Compound  Symmetry  Method  Volume per atom [Å^3/atom]  experiment
Mg2GeS4  Pnma  r2SCANh  20.5  -
TiN$_{2}$O$_{6}$  P1, #1  r2SCAN+U+rVV10  13.4  -
V$_{2}$Se$_{3}$  C2/m, #12  r2SCAN+rVV10  19.8  -
P$_{4}$S$_{10}$  P6$_{3}$mc, #186  r2SCAN+rVV10  27.8  -
ErYO$_{2}$(SeO$_{4}$)  P-1, #2  r2SCAN+rVV10  13.3  -
Li$_{27}$Cr$_{4}$N$_{16}$  Cm, #8  r²SCAN  9.4  -
SrSi$_{2}$  Pnma, #62  r²SCAN  25.9  SrSi2 (P4332): volume = 23.04 Å³/atom (diffraction)
BaCaB$_{4}$C$_{4}$  P2/c, #13  r²SCAN  12.2  -
Nd2ScGe2  P4/mbm  r²SCAN  24.8  -
Mg2Sc2Te5  Cm  r2SCAN+rVV10  29.6  -
AlTiS$_{3}$  C2/m, #12  r2SCAN+rVV10  18.1  -
SrCa2LaNiFeNb2O12  Cc  r²SCAN  12.3  -